First-principles data

ZrWO5 (space group Pmn21, orthorhombic), (010) plane strained biaxially by +3.6%, remaining dimensions unchanged | DFT (PBEsol) | directionally averaged hole effective mass (harmonic mean) 2.993 m_0 | E_strained − E_unstrained 39.14 meV per atom | mean biaxial stress (tension positive) 10.54 GPa
PtAu (space group P-6m2) | PET-MAD-S 1.6 (machine-learned potential) | mean atomic volume 16.5 Å³/atom
NaVFeF7 (space group Cmcm) | r2SCAN meta-GGA | net spin moment 0.00 μB/atom
PAs (space group R3m, rhombohedral) | HSEsol | computed band gap Eg 0.00 eV [lab value: P0.5As0.5 (alloy, Cmce): band gap = 0.26 eV (absorption edge from polarised infrared reflection)]
SnSi3Ge4 (space group R3m, rhombohedral), ε_biax = -1.2% in the (10-10) plane | DFT-LDA | density of electronic states g(E) within roughly 0.2 eV on either side of the Fermi level 0.070 states/eV per atom | E_strained − E_unstrained 3.300 meV per atom | mean biaxial stress (tension positive) -1.904 GPa
SnTe, two-dimensional (2D) nanosheet | DFT (PBEsol) (remark: doubtful) | electron effective mass m* 0.07 m_0
TaVC (space group P3m1) | revTPSS | mean atomic volume 12.3 Å³/atom
Ta5MoN6 (space group P-31m, trigonal) | DFT-LDA (remark: doubtful: it includes the strain energy of another functional's geometry) | formation energy per atom -1.53 eV atom⁻¹
V3Sn2O9 (space group Cc, monoclinic) | PBE+U | maximum site-projected spin moment 1.050 μB
TiAl3-type Pd3Ta | MACE-MPA-0 (machine-learned potential) | GH 95.39 GPa | E_VRH 251.3 GPa | C11 305.7 GPa | C12 211.0 GPa | C13 175.6 GPa | C33 329.5 GPa
TaNbN2 (space group Imm2, orthorhombic) | DFT (PBEsol) | aggregate shear-wave velocity VS 4.700 km/s | Debye temperature (elastic) 702.3 K
Ca3SbPO8 (space group R3m) | SevenNet-0 (machine-learned potential) | formation energy per atom -2.46 eV atom⁻¹
NaLaTi2O6 (space group I-42m, tetragonal), under 4 GPa pressure | DFT (PBEsol) | lattice parameter along the a axis 5.363 Å | lattice parameter c 7.754 Å | volumetric mass density 5.266 g cm⁻³ | average nearest-neighbor distance 2.040 Å | shortest O–neighbor distance in the first coordination shell 1.934 Å | d_max from O to its first coordination shell 1.939 Å
In2SeS, two-dimensional (2D) nanosheet | PBEsol+D3(BJ)-ATM+SOC (remark: without LO-TO splitting) | top zone-centre optical mode 281 cm^-1
Pb2HfZrO6 (space group P4mm), +2% biaxial strain in the (100) plane | DFT (PBE) | computed Eg (direct) 2.678 eV
Ga3PAs2 (space group P3m1) | DFT (PBE) | computed band gap Eg 0.51 eV
PbSn4Se5 (space group I4/mmm), +2.4% biaxial strain in the (001) plane, other dimensions held | DFT (PBE) | mean biaxial stress (tension positive) 2.666 GPa
GeTiSe4 (space group Cmmm) | DFT (PBE) | density of electronic states g(E) within roughly 0.2 eV on either side of the Fermi level 0.425 states/eV per atom
ScN (space group P63mc, hexagonal), in the unit cell of InN | HSE06 hybrid DFT | computed Eg (direct) 4.163 eV [lab value: unstrained ScN (rock-salt, Fm-3m): smallest direct gap = 2.1 eV]
Pb2NbSnO6 (space group P4mm, tetragonal) | DFT (PBEsol) | density of electronic states g(E) within roughly 0.2 eV on either side of the Fermi level 0.174 states/eV per atom
cubic BaTiO3 (space group Pm-3m, cubic), +2% [001] uniaxial strain, lateral dimensions fixed | DFT-LDA (remark: doubtful: the differences between the cells may be largely numerical noise or rounding) | electron effective mass m* 0.55 m_0 [lab value: BaTiO3 (P4mm): electron mass = 6.5 m_e (n-type)]
CdZnS2 (space group P-4m2, tetragonal), ε_biax = +1% in the (110) plane | DFT (PBE) | mean atomic volume 23.1 Å³/atom
ZnS (space group P3m1, trigonal) | r2SCAN meta-GGA | lattice parameter along the a axis 3.809 Å | lattice parameter c 24.90 Å | volumetric mass density 4.138 g cm⁻³ | average nearest-neighbor distance 2.333 Å | shortest S–neighbor distance in the first coordination shell 2.332 Å | d_max from S to its first coordination shell 2.338 Å [lab value: ZnS (wurtzite, P63mc): density = 4.1 g/cm³ (300 K)]
Cr6Cu2CN (space group Fm-3m, cubic), ε_biax = +3.6% in the (111) plane | DFT (PBEsol) | computed band gap Eg 0.00 eV